Computed values

Compound	Space group	Functional	Remark	Mean atomic volume [Å^3/atom]	observed
CdMg2S3	Cmc21, No. 36	DFT (PBEsol)	-	23	-
ordered HfTa0.25Nb0.75Re	P2/m, No. 10	DFT (PBEsol)	-	18	-
CaCd3	Pm-3m	DFT (PBEsol)	-	24	-
LaPd2Sb2	P4/nmm, No. 129	PET-OMAD-S (machine-learned potential)	doubtful: it relaxed to a cell whose proportions differ from the given one's by over 8%	22	-
Cs2PbSnBr6	Fm-3m	PET-MAD-S 1.6 (machine-learned potential)	-	41	-
diamond cubic tin	-	DFT (PBEsol)	-	35	volume 34.19 Å³/atom (diffraction)
ClNZn2	R3m, No. 160	PET-OMAD-S+D3(BJ) (machine-learned potential)	-	16	-
Zn5SSe4	I-4m2	DFT (PBEsol)	-	22	-
CoNi2Si6	Immm, No. 71	DFT (PBE)	-	13	-
germania (GeO2)	I41/amd, No. 141	revTPSS	-	11	GeO2 (P42/mnm): volume 9.20 Å³/atom (diffraction)
ordered W0.5Mo0.5	Pmm2, No. 25	r2SCAN meta-GGA	-	16	-
Bi3SbTe6	Cm, No. 8	PET-OMat-S+D3(BJ) (machine-learned potential)	-	33	-
CsCl-type CuY	-	PET-MAD-S 1.6 (machine-learned potential)	-	21	-
Ca2O6SnTi	R3, No. 146	r2SCAN meta-GGA	-	13	-
MnP-type nickel monosilicide	Pnma, No. 62	DFT-LDA	-	12	volume 12.15 Å³/atom (diffraction)
AlBi2O6Ti	I4mm, No. 107	DFT (PBEsol)	-	12	-